SevenNet-0 (machine-learned potential) run on B-type Y2O3, pressurized to 5 GPa finished: cell volume per atom = 13.6 Å^3/atom; vs lab value: Y2O3 (Ia-3) at ambient pressure: volume 14.90 Å³/atom (295 K, diffraction)
PET-OMat-S (machine-learned potential) run on orthorhombic Cu3AsTe4 (Pmn21), +0.75% (001) biaxial strain finished: cell volume per atom = 27.4 Å^3/atom
HSE06 hybrid DFT run on rhombohedral Ti2Hf3Pb5O15 (R3m), pressurized to 10 GPa finished: cell volume per atom = 12.7 Å^3/atom
SevenNet-l3i5 (machine-learned potential) run on tetragonal NiIrSi (P4/nmm) finished: cell volume per atom = 12.7 Å^3/atom
r2SCAN meta-GGA run on tetragonal Ga3Ag4CdSr2 (P-4m2) finished: cell volume per atom = 22.6 Å^3/atom
MACE-MPA-0 (machine-learned potential) run on trigonal CoFe2 (P-3m1), +1.2% (0001) biaxial strain finished: cell volume per atom = 11.9 Å^3/atom
r2SCAN+SOC run on cubic Al3Ta (Fm-3m) finished: cell volume per atom = 16.1 Å^3/atom; vs lab value: Al3Ta (I4/mmm): volume 15.75 Å³/atom (293 K, diffraction)
Stillinger-Weber (force field) run on rhombohedral Cd3HgS3Te (R3m) finished: cell volume per atom = 26.8 Å^3/atom
MACE-MPA-0 (machine-learned potential) run on monoclinic Ni3CoTi4Si4 (Pm) finished: cell volume per atom = 13.2 Å^3/atom
r2SCAN+D4 run on orthorhombic ZnCa (Pnma) finished: cell volume per atom = 26.0 Å^3/atom
SevenNet-0 (machine-learned potential) run on LaCu2BiO2S2 (Cmm2) finished: cell volume per atom = 16.7 Å^3/atom
EAM (force field) run on tetragonal NiPt6Fe (P4/mmm) finished: cell volume per atom = 13.9 Å^3/atom
SevenNet-l3i5 (machine-learned potential) run on hexagonal La2RbCsO4 (P-6m2), -2% [1-100] uniaxial strain finished: cell volume per atom = 20.7 Å^3/atom
N12 run on rhombohedral CuAg3Br8 (R-3m) finished: cell volume per atom = 25.2 Å^3/atom
PET-OMAD-S+D3(BJ) (machine-learned potential) run on LiCuIn2Se2S2 (C2) finished: cell volume per atom = 22.2 Å^3/atom
r2SCAN meta-GGA run on AuTlI4 (C2/m), at 0.5 GPa finished: cell volume per atom = 40.1 Å^3/atom